DFT results

crystal, symmetry, system, functional, remark, result, experimental value
chalcopyrite MgSiN2, I-42d, "neutral missing N atom, 32-atom supercell, elemental reference states", PBE+D3, doubtful: it includes the strain energy of another functional's geometry, formation energy 5.44 eV, -
HfZrTi2O8, Cmm2, "neutral missing O atom (site 4 of 4), cell size N_atoms = 24", PBE, -, average outward displacement of the defect's nearest neighbors 0.149 Å; maximum host-atom displacement 0.288 Å, -
α-PbF2(0 0 1), -, 7.8 Å thick film, AM05, -, ionization energy 6.40 eV, -
zircon-type YPO4, -, -, PBE, -, average volume per atom 12.3 Å³ per atom, volume = 11.87 Å³/atom (diffraction)
W3GeSi5(1 0 0), Fmm2, 6.8 Å thick film, r²SCAN+SOC, doubtful: it includes the strain energy of another functional's geometry, E_surf 2.27 J/m2, -
AgSnTeSe, R3m, -, MACE-MPA-0 (machine-learned potential), without LO-TO splitting, highest optical phonon frequency at Γ 135 cm^-1, -
cubic BN(1 1 0), -, 9.0 Å thick film, LDA, -, E_surf 3.48 J/m2, -
Pb3HfZrTiO9, P3m1, -, PBE, doubtful: it includes the strain energy of another functional's geometry, ΔH_mix relative to Pb3Zr2TiO9 (P3m1) and Pb3Hf2TiO9 (P3m1) 0.357 meV per atom, -
half-Heusler IrMnSb, F-43m, "neutral native Sb interstitial, cell size N_atoms = 24", PBEsol, -, maximum host-atom displacement 2.505 Å, -
MoReS2Se2, P21/m, "atomically thin sheet, layer number N = 1", LDA, -, electronic density of states near the Fermi level (within about 0.2 eV) 0.476 states/eV per atom, -
Ti, -, "film, in (10-10) orientation,, ca. 11 Å thick", PBE, -, cell parameter a 2.831 Å; length of lattice vector b 4.580 Å; nearest-neighbor distance averaged over all atoms 2.638 Å; vertical distance between the top and bottom atoms 8.905 Å, -
MnBiSbTe4, R3m, -, r²SCAN+rVV10, -, largest atomic spin magnetic moment 4.320 μB, -
BeZn3S3Se, R3m, -, PBEsol, -, ΔEf -0.80 eV atom⁻¹, -
hexagonal LiO(11-20), -, 4.7 Å thick film, MACE-MPA-0 (machine-learned potential), -, E_surf 0.88 J/m2, -
SiGe5N8, Pm, "neutral missing Ge atom (site 1 of 5), 28-atom supercell, elemental reference states", SevenNet-l3i5 (machine-learned potential), -, formation energy 9.05 eV, -
SnPbSeTe(1 0 0), P4/nmm, 8.8 Å thick film, r2SCAN, -, E_surf 0.23 J/m2, -
tetragonal TlInSe2(1 0 1), I4/mcm, 7.8 Å thick film, LDA, doubtful: it includes the strain energy of another functional's geometry, E_surf 0.62 J/m2, -
Y2O3, R-3c, "La on the Y site, 1/12 substitution", PBE, -, theoretical maximum gap around the Fermi energy 4.272 eV; theoretical E_gap (HOMO-LUMO) 4.272 eV, "undoped Y2O3 (cubic, Ia-3): band gap = 5.6 eV"
SnO2, Pbca, "neutral native Sn interstitial, 48-atom host supercell, Sn-rich regime", SevenNet-0+D3(BJ) (machine-learned potential), -, formation energy 3.83 eV, -
Ge2Si3C3Sn2, Cm, "neutral missing Ge atom (3-fold site), cell size N_atoms = 30", PBEsol, -, average outward displacement of the defect's nearest neighbors -0.590 Å; maximum host-atom displacement 0.601 Å, -
GaS, -, sheet, HSE06@PBE, -, ionization energy 6.47 eV, -
FeCo2Ni3, P4mm, "(110) surface, 5.2 Å film", AM05, -, net spin moment 1.41 Bohr magnetons per atom, -
TiWC2(11-20), R-3m, 6.0 Å thick film, r²SCAN+rVV10, doubtful: it includes the strain energy of another functional's geometry, E_surf 3.55 J/m2, -
Al6P3As2Sb(1 0 0), C2, 6.0 Å thick film, PBEsol, -, electron affinity χ 5.19 eV, -
PbSnS2, R-3m, "(11-20) surface, 4.2 Å film", LDA, -, theoretical lowest direct bandgap 1.509 eV, -
Sc5InN6, P2/m, "neutral antisite In on the Sc sublattice (site 2 of 3), 24-atom supercell, elemental reference states", r2SCAN, -, formation energy 4.82 eV, -
Ga2AsSb, P3m1, -, r²SCAN+D3(BJ), -, electronic density of states near the Fermi level (within about 0.4 eV) 0.034 states/eV per atom, -
TiSiC2(11-20), R3m, 6.4 Å thick film, PBE, -, ionization energy 4.22 eV, -
LaZn3Si2, P6/mmm, -, PBEsol, -, electronic density of states near the Fermi level (within about 0.4 eV) 0.409 states/eV per atom, -
Ti2AlN MAX phase, -, "neutral antisite Al on the N sublattice, cell size N_atoms = 32", PBEsol, -, electronic density of states near the Fermi level (within about 0.4 eV) 0.446 states/eV per atom, -
AlBAs2, R3m, "(11-20) surface, 16.4 Å film", HSE06, -, ionization energy 4.99 eV, -
SnPtS2Se2, P3m1, "P on the Se site (site 1 of 4), 1/12 substitution", PET-OMat-S+D3(BJ) (machine-learned potential), -, ΔE_sub 0.63 eV, -